anisotropic Eliashberg theory in r2SCAN run on RuIrB4 (Pmm2) finished: Tc within anisotropic Migdal-Eliashberg theory at the r2SCAN level = 23.5 K
r2SCAN with independent particles and HSE06's gap, where absorption reaches 1 per μm run on Ca₂BeN₂ (I4/mmm) (remark: by direct transitions alone, 0.97 eV above the indirect gap) finished: threshold energy hν for an absorption coefficient of 1 per micron = 2.98 eV
r²SCAN run on BaIn₂Al₂ (P4/nmm), nonmagnetic calculation finished: volume = 26.7 Å³ per atom
r2SCAN+rVV10, from the optical spectrum run on SrPtBi (P6̄m2) finished: Drude plasma frequency = 4.38 eV
r²SCAN run on zinc fluoride (Fd3̄m) finished: volume = 27.8 Å³ per atom [expt.: ZnF2 (P42/mnm): volume 11.56 Å³/atom (diffraction)]
r2SCAN+rVV10 run on TlPbTe₂Cl₂ (P4mm) finished: E_f = -0.81 eV per atom
r²SCAN run on CaCoC (P4₂/mmc) finished: volume = 16.3 Å³ per atom
HSE run on anti-Ruddlesden-Popper Sr₄Sb₂O finished: calculated band-gap energy = 1.56 eV
r2SCAN+rVV10 run on beta-BaZn2As2 (I4/mmm) finished: E_f = -0.82 eV per atom
a calculation of effective masses (r2SCAN on HSE06's structure, without spin-orbit coupling) run on KSi2N3 (Cc) finished: averaged hole mass from the r2SCAN meta-GGA = 2.02 m_0, electron density-of-states effective mass = 0.85 m_0, minimum directional electron effective mass = 0.38 m_0, electron effective mass in the heaviest direction = 1.74 m_0, energy separation to the next conduction band at the CBM = 1.85 eV, valence-band DOS effective mass = 3.84 m_0
Boltzmann equation in PET-MAD (on a structure that the potential relaxed and DFT didn't) run on RaGeTeO6 (P312), temperature: 300 finished: average phonon thermal conductivity at room temperature from Boltzmann transport with an ML potential = 7.20 W/(m K), largest principal value of the lattice thermal conductivity tensor at room temperature (machine learning interatomic potential, phonon BTE) = 8.80 W/(m K), phonon thermal conductivity κ_ph in the direction where it is lowest, from the Boltzmann equation with an ML potential at room temperature = 4.00 W/(m K), highest-to-lowest directional ratio of lattice thermal conductivity κ_l at room temperature obtained by solving the BTE with a machine learning potential (MLP) = 2.22, MLIP-BTE average κ_lat at room temperature with no isotope scattering = 7.30 W/(m K), average phonon linewidth as a percentage of frequency at room temperature from a BTE calculation with a machine learning potential (MLP) = 1.2 %
r2SCAN+rVV10 run on BaHgI₂ (Fm3̄m) (remark: without LO-TO splitting) finished: maximum zone-center phonon frequency (no LO-TO splitting) = 84 cm-1
GGA-PBEsol run on tetragonal titanium hydride finished: ρ(300 K) for 8 nm × 8 nm wire = 37.5 μΩ cm
r²SCAN run on TlRa₂NbO₆ (Fm3̄m), temperature: 300, carriers: electrons, doping: 19 finished: ε_s (AMSET input) = 38.5, effective polar optical phonon energy ħω_po = 58 meV, longitudinal elastic constant supplied to AMSET = 224 GPa
GGA-PBEsol run on Na₂AlSi (P4/nmm), compare: mixture finished: volume V from the PBE functional revised for solids (PBEsol) = 24.51 Å³ per atom, energy of formation ΔE_f (GGA-PBEsol) = -0.048 eV per atom
r²SCAN run on CsNaTiO₃ (Cmcm) finished: crystal density = 4.41 g/cc, energy relative to competing phases = -4 meV/atom, energy of cohesion = 5.14 eV per atom
HSE run on thiogallate-type Hg₂GeSe₄ finished: calculated band-gap energy = 1.29 eV [expt.: optical gap 1.17 eV (at an unstated temperature, by diffuse reflectance)]
PBEsol with independent particles and HSE06's gap, at long wavelengths run on Li₂Sr₂MoN₄ (P1̄), gap: HSE06, wavelength: 589, thickness: 500 finished: zero-frequency IPA refractive index n(0) = 2.22, IPA birefringence Δn(0) in the static limit = 0.060
r2SCAN+rVV10 run on RbLaCd₃Se₅ (P3m1) finished: crystal density = 5.21 g/cc, energy relative to competing phases = 18 meV/atom, energy of cohesion = 3.51 eV per atom
r2SCAN+rVV10 run on MgAl₂SiAs₄ (I4̄2m) finished: volume = 22.9 Å³ per atom
r²SCAN run on Y₃PS₃ (I4₁32) finished: total magnetic moment per atom = 0.00 μB per atom
r²SCAN run on ScTi₂N₃ (P3̄m1) finished: crystal density = 5.05 g/cc, energy relative to competing phases = -3 meV/atom, energy of cohesion = 6.65 eV per atom, total DOS at the Fermi energy = 0.32 per eV per atom
r2SCAN+rVV10 run on PdAl (P213) finished: crystal density = 7.77 g/cc, energy relative to competing phases = -95 meV/atom, energy of cohesion = 5.01 eV per atom, total DOS at the Fermi energy = 0.26 per eV per atom [expt.: PdAl (rhombohedral, R-3): density 7.75 g/cm³ (298 K, X-ray density, X-ray diffraction)]
r²SCAN run on Mo₃Zn₂C (P4₁32) finished: spin polarization of the current (negative for minority spin) = 0.0 %, lowest intraband plasma frequency over all polarization directions = 1.20 eV, maximum plasma frequency over all directions = 1.20 eV, product of bulk resistivity and electron mean free path = 73.6 10⁻¹⁶ Ω m², minimum ρλ over the transport axes = 73.6 10⁻¹⁶ Ω m², ρλ along the worst axis = 73.6 10⁻¹⁶ Ω m²
DD-RSH-CAM with spin-orbit coupling run on potassium calcium iodide (Cmcm) finished: calculated smallest vertical gap relative to the band gap E_g, both from DD-RSH-CAM = 0.15 eV
HSE run on RbAg₅Se₃ (P4/nbm) finished: calculated band-gap energy = 0.00 eV
r2SCAN+rVV10 run on Y₅Ir₃ (P6₃/mcm) finished: spin polarization of the current (negative for minority spin) = 0.0 %, v_F (rms) = 2.67 10⁵ m/s, lowest intraband plasma frequency over all polarization directions = 2.03 eV, product of bulk resistivity and electron mean free path = 31.1 10⁻¹⁶ Ω m², minimum ρλ over the transport axes = 25.1 10⁻¹⁶ Ω m², ρλ along the worst axis = 35.3 10⁻¹⁶ Ω m²
HSE run on SiIBr3 (R3m) finished: calculated minimum direct band gap = 3.74 eV
GGA-PBEsol run on Y₃ZnCl₃ (Pm3̄m) finished: electrical resistivity at 300 K = 34.0 μΩ cm
r2SCAN+rVV10 run on BeSnF₄ (Pbcn) finished: E_f = -2.94 eV per atom
r2SCAN+rVV10 run on PdGeSe (P2₁/c) finished: volume = 19.1 Å³ per atom
r²SCAN run on KZn₄AsP₂ (R3̄m), temperature: 300, doping: 20 finished: calculated bandgap including spin-orbit coupling (negative if the bands overlap) = 0.73 eV